We ran r2SCAN on Y_Nb in 211 MAX phase AlCNb2 (sublattice concentration 1/16) and found that its density of states within about 0.4 eV of the Fermi level is 0.344 states/eV per atom.
We ran r2SCAN on neutral Li_i in In7AlP8 (indium aluminum phosphide) (space group Fmm2) (pure-element reservoirs, 32-atom supercell) (remark: doubtful) and found that its formation energy is 0.24 eV.
When the (110) surface plane of MoPt intermetallic (space group Pmma) (5.8 Å thick layer) is calculated with rMS-RPBEl (remark: doubtful: it includes the strain energy of another functional's geometry), the surface energy is 2.94 J/m2.
When the (010) surface of ScZrZn3 (space group Cmcm) (12.7 Å film) is calculated with r²SCAN+D3(BJ)-ATM, the density of states within about 0.2 eV of the Fermi level is 0.753 states/eV per atom.
When neutral V_Ga in Mg4RhGa intermetallic (space group I4/mcm) (pure-element reservoirs, 24-atom supercell) is calculated with PBEsol, the formation energy is 1.62 eV.
We ran PBEsol on Ga6AlN7 (gallium aluminum nitride) (space group I-4m2) and found that its formation energy is -0.70 eV/atom.
We ran r²SCAN+D3(BJ) on a neutral Zr vacancy (site 1 of 3) in HfZr3S7Se (space group P3m1) (36-atom cell) and found that its mean outward shift of the defect site's first shell of neighbours is -0.241 Å and its largest shift of a host atom is 1.031 Å.
When HgS3Se2Zn4 (space group Imm2) is calculated with r2SCAN, the electron effective mass is 0.14 m_e.
When V2Fe intermetallic (space group P-3m1) is calculated with r2SCAN, the volume is 11.9 Å³/atom.
We ran WC on the (101) surface plane of Ta2Al intermetallic (space group I4/mcm) (9.9 Å thick layer) (remark: doubtful: it includes the strain energy of another functional's geometry) and found that its surface energy is 2.62 J/m2.
Experiment gives undoped Al4C3 (R-3m) a band gap of 2.3 eV (single crystal, optical absorption). When Na substituting for Al (1-fold site) in rhombohedral Al4C3 (space group R-3m) (6.25% Na) is calculated with r²SCANh (remark: doubtful: the moment doesn't fit the electron count, so bands are partly filled on this k-mesh), the computed widest gap near the Fermi level is 1.716 eV, the computed gap between filled and empty levels is 0.000 eV, the net spin moment of the cell is 0.750 μB and the largest spin moment on one atom is 0.287 μB.
When LuPd2Si (lutetium palladium silicide) (space group Pnma) is calculated with OFR2, the density of states within about 0.4 eV of the Fermi level is 0.377 states/eV per atom.